crystal, symmetry, system, functional, V/N [Å³ per atom], lab value
Al2TeSe, No. 160, -, CHGNet 0.3.0+D3(BJ) (machine-learned potential), 26, -
Ga4TeSe3, No. 156, "(0001) biaxial strain, ε = +0.5%", PBE+D3(BJ), 26, -
B2PN, No. 115, -, DFT (r2SCAN), 9, -
TiNbAl2, No. 47, -, DFT (PBEsol), 16, -
YGe2SbTe5, No. 156, at 4 gigapascals, rev-vdW-DF2, 28, -
VMnP, No. 129, "(110) biaxial strain, ε = +2%", MACE-MPA-0 (machine-learned potential), 12, -
ScSn3Si4, Pm-3m, -, DFT (r2SCAN), 22, -
L12 Cu3Al, No. 221, -, DFT (PBE), 13, -
gamma-TiCu, P4/nmm, -0.75% uniaxial strain along [110], EAM (force field), 15, unstrained TiCu (P4/nmm): volume = 14.22 Å³/atom (diffraction)
Ge3Si2C, P3m1, -, DFT (PBEsol), 18, -
Au2CoSn, No. 225, -, MACE-MPA-0 (machine-learned potential), 18, -
TaLiS2, No. 194, -, PET-MAD-S 1.6 (machine-learned potential), 19, -